Calculated properties

At the r2SCAN level, a (001)-oriented surface of TiCoSi (#62) (6.9 Å film) shows a work function of 3.82 eV.
At the PBEsol level, a (0001)-oriented surface of phenacite-type Ge3N4 (7.7 Å film) shows a surface energy of 2.16 J/m2.
According to PET-OMat-S (machine-learned potential), a neutral Zn self-interstitial in ordered Mg0.5Zn0.5O (#8) (36-atom cell, from the pure elements) has a formation energy of 4.20 eV.
At the PBE+D3(BJ) level, a two-dimensional (2D) nanosheet of Nb3Cl8 (#164) (1 layer) shows a density of states within about 0.2 eV of the Fermi level of 0.480 states/eV per atom.
According to PBEsol, a (100)-oriented surface of RuNiGe2 (#4) (14.3 Å film) has a theoretical band gap of 0.00 eV.
According to PBE+D3(BJ), a two-dimensional (2D) nanosheet of ordered InTe0.25S0.75 (remark: doubtful) has an electron affinity of 3.72 eV.
At the PBEsol level, a (001)-oriented surface of RuAl (#198) (9.5 Å film) shows a work function of 4.67 eV.
According to MACE-MPA-0 (machine-learned potential), Te substituting for Sb in zinc-blende GaSb (F-43m) (1 in 16) has a substitution energy of -0.22 eV.
According to r2SCAN+rVV10, a two-dimensional (2D) nanosheet of SiC (#187) (3 layers) has an electron affinity of 3.09 eV. As measured, SiC (4H, P63mc) has an electron affinity of 3.55 eV.
At the SevenNet-0 (machine-learned potential) level, a (001)-oriented surface of tetragonal γ-LiAlO2 (9.4 Å film) shows a surface energy of 1.55 J/m2.
At the PET-MAD-S 1.6 (machine-learned potential) level, a (100)-oriented surface of LaAl4 (#139) (4.3 Å film) shows a surface energy of 1.06 J/m2.
At the HSE06+D4 level, the (110) surface of SrCaSbI (P4/mmm) (13.2 Å film) shows a theoretical smallest direct gap of 0.897 eV.
At the CHGNet 0.3.0 (machine-learned potential) level, BC8 C shows a volume of 5.6 Å³/atom. As measured, C (Fd-3m) has a volume of 5.67 Å³/atom (283 K, diffraction).
According to PBEsol, a (010)-oriented surface of ordered ScSbSe0.5Te2.5 (#8) (4.0 Å film) has an ionization potential of 5.03 eV.
At the WC level, a (010)-oriented surface of Ta2O5 (#65) (19.5 Å film) shows an ionization potential of 5.67 eV.
At the LDA level, BiSbBr6 (#146) (remark: doubtful: it includes the strain energy of another functional's geometry) shows a formation energy of -0.95 eV/atom.
At the r2SCAN level, a (110)-oriented surface of face-centered cubic Cs (16.1 Å film) shows a density of states within about 0.2 eV of the Fermi level of 1.171 states/eV per atom.
According to PBE, an O atom occupying a N lattice site (site 2 of 2) in Zr4CN3 (#65) (1 in 12) has a lattice constant a of 6.547 Å, a lattice constant b of 9.258 Å, a lattice constant c of 3.267 Å, a mean distance from the doped site to its 6 nearest neighbours of 2.384 Å and a change in volume per atom of 0.145 %.
According to WC, a (111)-oriented surface of L12 Fe3Pt (4.2 Å film) has a work function of 4.81 eV.
At the PBEsol level, a neutral Rb vacancy (12-fold site) in Rb3Cr2Cl9 (P63/mmc) (28-atom cell) shows a net spin moment of the cell of 11 μB and a largest spin moment on one atom of 2.487 μB.
At the PBE level, a Si atom occupying a P lattice site in ordered InAs0.75P0.25 (#215) (1 in 4) shows a lattice constant a of 6.142 Å, a mean distance from the doped site to its 4 nearest neighbours of 2.607 Å and a change in volume per atom of 0.401 %.
According to PBE, NiAgCu2 (#11) has a density of states within about 0.4 eV of the Fermi level of 0.587 states/eV per atom.
At the PBE level, a (110)-oriented surface of ordered Mg0.75Zn0.25O (#123) (6.3 Å film) shows an ionization potential of 4.82 eV.
According to PBE, a N atom occupying an O lattice site (site 3 of 3) in ordered Mg0.4Zn0.6O (#44) (10% N) has a lattice constant a of 3.278 Å, a lattice constant b of 16.23 Å, a lattice constant c of 4.646 Å, a mean distance from the doped site to its 4 nearest neighbours of 2.013 Å and a change in volume per atom of 0.793 %.